Calculated properties

Measurements on Nb (Im-3m) find a volume of 18.56 Å³/atom (diffraction). We ran GFN1-xTB (tight binding) on Nb (Im-3m) and found that its cell volume per atom is 19.0 Å³/atom.
When Mo3ReS8 (Imm2) (+1% biaxial strain in the (010) plane) is calculated with rev-vdW-DF2, the cell volume per atom is 18.0 Å³/atom.
We ran DFT-PBEsol on Ba3Sn2 (P43212) and found that its cell volume per atom is 38.0 Å³/atom.
We ran DFT-PBE on MgHg2Zn5Te8 (P3m1) and found that its cell volume per atom is 31.7 Å³/atom.
When MgZn2O3 (Imm2) (+0.8% biaxial strain in the (001) plane) is calculated with DFT (LDA), the cell volume per atom is 11.5 Å³/atom.
Experiment gives unstrained KZnP (P63/mmc) a volume of 24.48 Å³/atom (diffraction). We ran PBE+D4 on KZnP (P63/mmc) (-1% biaxial strain in the (0001) plane) and found that its cell volume per atom is 23.8 Å³/atom.
We ran DFT-PBEsol on BaNbMnSb2 (I-4m2) and found that its cell volume per atom is 25.5 Å³/atom.
We ran MACE-MPA-0 (machine-learned potential) on Mn3SnN (R-3m) (remark: doubtful) and found that its cell volume per atom is 12.5 Å³/atom.
As measured, SiO2 (P3221) has a volume of 12.58 Å³/atom (298 K, diffraction). When SiO2 (C2) is calculated with DFT-PBEsol, the cell volume per atom is 17.2 Å³/atom.
We ran DFT-PBEsol on VOSe (Cmmm) and found that its cell volume per atom is 13.9 Å³/atom.
Experiment gives Zr (Im-3m) a volume of 23.72 Å³/atom (diffraction). When omega-Zr is calculated with DFT-PBE, the cell volume per atom is 23.1 Å³/atom.
When CaO2 (I4/mmm) is calculated with DFT (LDA), the cell volume per atom is 11.3 Å³/atom.
Measurements on unstrained SiC (R3m) find a volume of 10.33 Å³/atom (diffraction). We ran PET-OMat-S (machine-learned potential) on 4H-SiC (P63mc) (-3% biaxial strain in the (0001) plane) and found that its cell volume per atom is 9.9 Å³/atom.
We ran DFT-PBE on HfTi3Si3Ge (Pm) and found that its cell volume per atom is 16.0 Å³/atom.
When PtNiGeSi (Pmn21) is calculated with PET-OMat-S (machine-learned potential), the cell volume per atom is 14.6 Å³/atom.
Measurements on AuAl2 (Fm-3m) find a volume of 18.00 Å³/atom (diffraction). We ran CHGNet 0.3.0 (machine-learned potential) on purple plague (AuAl2) (Fm-3m) and found that its cell volume per atom is 18.5 Å³/atom.